Calculated properties

DFT (PBEsol) gives the (100) surface of intermetallic TaMo2 in Fmmm (film 4.8 angstroms in thickness) a vacuum work function of 4.1 eV.
rVV10 predicts that a (100) surface slab of nickel germanide (NiGe) (thickness ≈ 8 Å) has a vacuum work function of 4.8 eV.
DFT-LDA predicts that a (11-20) surface slab of zirconium boride (ZrB2) (thickness of about 9 Å, with substitution of the outermost Zr by Ti) has a vacuum work function of 4.8 eV.
rVV10+SOC gives an atomically thin sheet of InSbSeTe2 in R3m (thickness of 3 layers) (remark: doubtful: the k-mesh, or the interpolation on it, may be too coarse) a vacuum work function of 5.2 eV.
r2SCAN meta-GGA gives the (11-20) surface of C3NTi4 in R-3m (film 7.6 angstroms in thickness) a vacuum work function of 3.9 eV.
DFT (PBEsol) gives the (010) surface of intermetallic AuCuSn2 in Imm2 (film 10.5 angstroms in thickness) a vacuum work function of 4.6 eV.
DFT-LDA gives a (001) surface slab of scandium phosphide (ScP) (thickness of about 11 Å, with substitution of the outermost Sc by Y) a vacuum work function of 4.2 eV.
r2SCAN+SOC predicts that the (010) surface of TiPtSi in Pnma (5.7 Å film) has a vacuum work function of 4.6 eV.
DFT (PBEsol) gives the (100) surface of Ni2CuSn in Ama2 (4.2 Å film) a vacuum work function of 4.7 eV.
DFT (PBE) gives the (110) surface of B2 AlRu in Pm-3m (film 4.2 angstroms in thickness) a vacuum work function of 4.7 eV.
DFT (PBE) gives the (010) surface of hafnium tungsten titanium oxide (HfW2TiO8) in Cmmm (film 10.3 angstroms in thickness) a vacuum work function of 4.6 eV.
DFT (PBE) gives the (010) surface of VTaNbC3 in Imm2 (6.6 Å film) a vacuum work function of 3.7 eV.
DFT (PBE) predicts that the (010) surface of rubidium palladium selenide (Rb2Pd3Se4) in Fddd (film 11.3 angstroms in thickness) has a vacuum work function of 4.1 eV.
When O2V (P21/c) is measured, the work function is 4.81 eV. DFT (PBE) predicts that the (100) surface of rutile O2V (film 11.5 angstroms in thickness) has a vacuum work function of 5.8 eV.
DFT (PBEsol) gives the (10-10) surface of hexagonal B2Re in P6_3/mmc (film 10.0 angstroms in thickness) a vacuum work function of 4.9 eV.
rSCAN gives a sheet of TaTe2 in P63/mmc (2 layers) a vacuum work function of 5.1 eV.
r2SCAN meta-GGA gives a (001) surface slab of intermetallic RhCo (film thickness ca. 8 Å, Miller–Bravais indices {10-11} in the hexagonal parent, Ru substitution at the outermost Co positions) (remark: doubtful) a vacuum work function of 5.0 eV.
DFT (PBEsol) gives the (010) surface of scandium indium nitride (ScInN2) in C2/m (film 8.1 angstroms in thickness) a vacuum work function of 4.3 eV.
When the (110) surface of Mo (Im-3m) is measured, the work function is 4.95 eV ((110) face). r2SCAN+D3(BJ)-ATM predicts that the (110) surface of Mo (film 11.1 angstroms in thickness) has a vacuum work function of 4.5 eV.
DFT (PBEsol) gives the (110) surface of half-Heusler TiPtGe in F-43m (6.3 Å film) a vacuum work function of 4.4 eV.
AM05 predicts that the (001) surface of cubic Si2Sr (film 6.6 angstroms in thickness) has a vacuum work function of 3.0 eV.
DFT (PBE) gives a (001) surface slab of hafnium carbide (HfC) (thickness of about 12 Å, with substitution of the outermost Hf by Ti) a vacuum work function of 4.8 eV.
DFT (PBE) gives a neutral vacant Sb site in a sheet of BiSbSe2Te (20-atom host supercell) (remark: doubtful) a vacuum work function of 5.5 eV.
Experimentally, Pd (Fm-3m) has a work function of 5.12 eV (given as minus the chemical potential of the bulk metal). DFT (PBEsol) predicts that the (001) surface of Pd (film 3.9 angstroms in thickness) has a vacuum work function of 5.2 eV.
DFT (PBEsol) gives a (111) surface slab of Cu (thickness ≈ 10 Å) a vacuum work function of 4.9 eV.
DFT (PBE) gives a (11-20) film of TaN (about 7 Å thick, with W for the outermost Ta) a vacuum work function of 4.8 eV.
DFT (PBEsol) gives the (110) surface of B2 HfRu (film 11.3 angstroms in thickness) a vacuum work function of 4.4 eV.
DFT-LDA predicts that the (10-10) surface of anti-CdI2-type OTi2 (film 10.3 angstroms in thickness) has a vacuum work function of 3.4 eV.
When the (110) surface of Nb (Im-3m) is measured, the work function is 4.63 eV ((110) face). revPBE gives the (110) surface of Nb in Im-3m (11.7 Å film) a vacuum work function of 4.4 eV.
optB88-vdW gives the (10-10) surface of barium strontium platinum antimonide (Ba2SrPt3Sb3) in R32 (film 4.5 angstroms in thickness) a vacuum work function of 2.9 eV.
DFT (PBEsol) predicts that the (100) surface of GePdPtSi in Pmn2_1 (film 7.1 angstroms in thickness) has a vacuum work function of 4.8 eV.
DFT (PBEsol) predicts that the (100) surface of niobium rhenium silicide (NbReSi4) in C2/m (film 7.9 angstroms in thickness) has a vacuum work function of 4.8 eV.